DFT results

Compound, Space group, Functional, Remark, Volume [Å3/atom], experimental value
PbZnSeTe, P3m1, HSE06+D3, -, 32.1, -
Ga3Al2P3Sb2, Imm2, hybrid DFT (HSE06), -, 23.5, -
AgCu₄, I4/mmm, EAM (force field), -, 12.9, -
CoCuInBi, Pmn2₁, DFT (LDA), -, 16.9, -
Co2AgSn4, C2/m, MACE-MPA-0 (machine-learned potential), -, 20.0, -
AuCu3-type UPb₃, -, DFT (r2SCAN), not the ground state, 27.9, volume = 27.36 Å³/atom (diffraction)
Be₂GeSiAs₂P₂, P1, DFT (PBEsol), -, 18.1, -
Sr₂Pd₂Au₂As₂BiSb, Imma, DFT (r2SCAN), -, 23.5, -
Rb₅H₃Cl₂, C2/m, PET-OMAD-S+D3(BJ) (machine-learned potential), -, 27.9, -
Cu₈GaSiGe, Imm2, MACE-MPA-0 (machine-learned potential), -, 13.1, -
molybdenum ditelluride, P6̄m2, rVV10, -, 26.8, MoTe2 (P63/mmc): volume = 24.96 Å³/atom (diffraction)
Tl5BiSe4, C2/m, DFT (PBEsol), -, 30.1, -
Mg₂Al₃GaTe₈, C2, MACE-MPA-0+D3(BJ) (machine-learned potential), -, 32.0, -
BaNiPdP₄, I4̄m2, PET-OMat-S (machine-learned potential), -, 19.0, -
BaIrPtS₄O₂, C2, DFT (r2SCAN), -, 20.6, -
Fe₄Co₃, R3̄m, DFT (PBEsol), -, 11.0, -